Crystal, Space group, System, Method, Remark, Result, observed
corundum-type In2S3, -, -, LDA, doubtful: it includes the strain energy of another functional's geometry, E_form -0.70 eV/atom, "In2S3 (I41/amd): formation enthalpy -360 kJ/mol (298 K, thermochemical tables)"
alpha-SnSe, "Pnma, #62", "atomically thin sheet, 3-layer", HSE06@PBE, -, electron affinity 3.44 eV, "SnSe (orthorhombic (GeS-type, Pnma)): electron affinity 4.03 eV ((100) face, photoemission plus optical absorption)"
Sb4Se3Te3, C2/m, -, r2SCAN+rVV10, -, unit cell dimension a 20.21 Å; unit-cell parameter b 4.158 Å; c-axis lattice parameter 7.198 Å; β (conventional cell) 96.37 °, -
MgCuO2, "P21/m, #11", -, r2SCAN, -, unit cell dimension a 7.442 Å; unit-cell parameter b 2.861 Å; c-axis lattice parameter 7.462 Å, -
(100) PdNiSi2 surface, "P21, #4", 9.0 Å thick, PBEsol, -, work function Φ 4.97 eV, -
SnPbSi2Ge4, I-4, -, PET-OMAD-S (machine-learned potential), -, GH 28.46 GPa; E_VRH 73.50 GPa; highest Γ-point phonon frequency of the simulation cell 374.3 cm⁻¹; excess enthalpy over a mechanical mixture of I-42d SnSiGe2 and I-42d PbSiGe2 1.107 meV atom⁻¹; Hill-averaged Poisson ratio 0.291; polycrystalline longitudinal sound velocity 4.171 km s⁻¹, -
LaLuY2N3F3, "Pm, #6", -, PBE, -, atomic volume 15.7 Å³/atom, -
BeSiP2, -, "thin film exposing the (11-20) face, thickness ≈ 11 Å, indices referred to the ordered cell, Sb substituted for the outermost P", HSE03, -, calculated smallest direct gap 1.189 eV, -
TiTaVMoSi8, "Pmm2, #25", -, PBE, -, electronic DOS in a window of about ±0.4 eV centered on the Fermi energy 0.477 states/eV per atom, -
B1 ScN, -, "neutral V_Sc, 54-site supercell", optB88-vdW, -, calculated widest DOS gap near the Fermi level EF 0.277 eV; calculated HOMO-LUMO energy gap ΔEHL 0.000 eV, undoped ScN (Fm-3m): band gap 0.9 eV
tetragonal ZrOS, -, "Lu_Zr, substitution level 1/8", PET-MAD-S 1.6 (machine-learned potential), -, substitutional energy 0.10 eV, -
(11-20) PdCoO2 delafossite surface, -, 8.6 Å thick, RPBE, -, calculated VBM–CBM gap 0.00 eV, "bulk PdCoO2 (R-3m): band gap 0 eV (a metal, no gap)"
rhombohedral BiFeO3, R3c, "neutral Fe vacancy, 40-atom cell, from the pure elements", r2SCAN, doubtful, defect formation energy 4.69 eV, -
RuIr, P-6m2, -, PBE, -, atomic volume 14.1 Å³/atom, -
Hf3S3Te2Se, C2/m, -, PET-OMAD-S (machine-learned potential), doubtful: it includes the strain energy of another functional's geometry, E_form -1.28 eV/atom, -
Pb2TeO5, "C2/c, #15", "neutral Te_Pb, 32-atom host supercell, chemical potentials taken from the elemental phases", PBE, doubtful: it includes the strain energy of another functional's geometry, defect formation energy 2.35 eV, -
TaMoS2Se2, "P-6m2, #187", biaxially strained by -3% in the ordered crystal's own (0001) plane, r2SCAN+rVV10, doubtful, electronic DOS in a window of about ±0.4 eV centered on the Fermi energy 0.407 states/eV per atom, -
InGaAl4N6, "Cm, #8", -, LDA, doubtful: it includes the strain energy of another functional's geometry, excess enthalpy over a mechanical mixture of Cmc21 GaAl2N3 and Cmc21 InAl2N3 12.13 meV atom⁻¹, -
NbVN2, "P-6m2, #187", -, PBEsol, -, electronic DOS in a window of about ±0.4 eV centered on the Fermi energy 0.219 states/eV per atom, -
zinc blende CdSe, "F-43m, #216", -, WC, -, calculated smallest direct gap 0.366 eV, "band gap 1.7 eV (sphalerite, 300 K, direct)"
SnSiO4, "I-4, #82", -, LDA, -, calculated widest DOS gap near the Fermi level EF 3.320 eV; calculated HOMO-LUMO energy gap ΔEHL 3.320 eV, -
InGa3Sb4, "Amm2, #38", -, PBEsol+D3, doubtful, GH 25.47 GPa; E_VRH 65.68 GPa; Hill-averaged Poisson ratio 0.289; estimated Vickers hardness (empirical correlation) 3.847 GPa, -
AuAg3, "P-6m2, #187", "neutral V_Au, silver-rich, 36 atoms/cell", PET-MAD-S 1.6 (machine-learned potential), -, defect formation energy 0.73 eV, -
SrSnMoO6, P312, "(11-20) surface, 8.0 Å film", HSE06@PBE, -, calculated VBM–CBM gap 3.37 eV, -